Calculated properties

delta-gallium selenide in P6₃mc | r2SCAN+D3(BJ) | mh* (harmonic average over directions) 0.309 m₀; vs experiment: GaSe (P63mc): hole mass = 1.17 m_e (film, 3 layers, in the basal plane, room-temperature ARPES)
Ca3MgO12 in C2 | DFT-r2SCAN | mh* (harmonic average over directions) 2.382 m₀ | median energy of optical transitions 10.59 eV
trigonal MoWAs₂Br₂ in P3m1, +2% biaxial strain in the (0001) plane, other dimensions held | vdW-DF | mh* (harmonic average over directions) 4.849 m₀
trigonal PbSrH₂O₂ClBr in P3m1, -0.8% uniaxial strain along [11-20] | MS1 | mh* (harmonic average over directions) 1.838 m₀ | strain energy 0.207 meV/atom | axial stress under uniaxial loading (tensile positive) -0.339 GPa